r2SCAN gives a (1-11)-oriented Ca32ZrTi7N32 surface [P1, No. 1] (remark: may be polar) a surface energy of 1.26 J/m2.

r2SCAN+rVV10 predicts that Ba2TeSe3 [Immm, No. 71] has a formation energy of -1.58 eV/atom.

r2SCANh gives Al2GeTe [I-42d, No. 122] a magnetic moment of 0.00 μB/atom.

r2SCAN predicts that LaPb2Bi2 [Cmcm, No. 63] has a density of 10.05 g/cm³, an energy above competing phases of 29 meV/atom, a cohesive energy of 3.32 eV/atom and a states at Fermi level of 0.45 per eV per atom.

r2SCAN gives BaNi12B6 [R-3m] a bulk modulus of 173 GPa.

G0W0 with the Bethe-Salpeter equation (from r2SCAN) gives PZT 20/80 (Pb5ZrTi4O15) [Cmm2, No. 35] a calculated optical gap by G0W0 and the Bethe-Salpeter equation of 3.20 eV and a calculated binding energy of the exciton that the optical gap counts of 0.43 eV.

r2SCAN predicts that Y4CSe3 [I4/mmm, No. 139] has a bulk modulus of 86 GPa.

r2SCAN predicts that a (101)-oriented Ag2CdZn surface [P4/mmm, No. 123] has a work function of 4.26 eV.

r2SCAN+rVV10, without spin-orbit coupling, averaged at 300 K, over all directions predicts that CaZnSe2 [P-4m2, No. 115] has a mean hole mass of 1.76 mₑ.

PBEsol predicts that Heusler Ni2ZrGa [Fm-3m, No. 225] has a volume of 13.7 Å³/atom. In experiments on it, the volume is 14.21 Å³/atom (diffraction).

r2SCAN gives Ti2Ni3Zn [P-3m1] an elongation of the equilibrium shape of 1, a flatness of the equilibrium shape of 1.02, a share of the equilibrium shape on its main form of face of 43.8 %, a mean surface energy of the equilibrium shape of 1.91 J/m², a formation energy of a 5 nm particle of -0.190 eV per atom and a sphericity of the equilibrium shape of 0.93.

r2SCAN predicts that a neutral vacant strontium site (VSr) in NaSr2Pd [C2/m, No. 12] has a change of the net moment by a vacancy of 0.00 μB.